1. HfPd4Al3 (space group R-3m): r2SCAN meta-GGA volume 15.3 Å³ per atom
2. Lu3 O12 Y5 (space group P1, triclinic): r2SCAN meta-GGA volume 14.5 Å³ per atom
3. Se6 U2 Zr1 (space group C2/m, monoclinic): r2SCAN+rVV10 volume 29.1 Å³ per atom
4. Ag1 Cl6 Gd1 Rb2 (space group Fm-3m, cubic): r2SCAN+rVV10 volume 29.8 Å³ per atom
5. Ag1 Au1 Ca2 Sb2 (space group Pm, monoclinic): r2SCAN+rVV10 volume 25.6 Å³ per atom
6. Tl2AcMnO6 (space group P1): r2SCAN meta-GGA volume 15.0 Å³ per atom
7. Cu2Au4Ga (space group I4/mmm): r2SCAN meta-GGA volume 16.5 Å³ per atom
8. Fe1 La1 Ni1 (space group Imma, orthorhombic): r2SCAN meta-GGA volume 17.4 Å³ per atom
9. Na4MgIn3 (space group P-4m2): r2SCAN meta-GGA volume 24.9 Å³ per atom
10. Cs3Pb2SnCl9 (space group P-3m1): r2SCAN+rVV10 volume 35.0 Å³ per atom
11. In (space group Fm-3m, cubic): r2SCAN meta-GGA volume 26.2 Å³ per atom; vs experiment: In (I4/mmm): volume 26.14 Å³/atom (diffraction)
12. C8H8ClCuN2 (space group P-1, triclinic): r2SCAN+rVV10 volume 10.6 Å³ per atom; vs experiment: volume 11.36 Å³/atom (295 K, diffraction)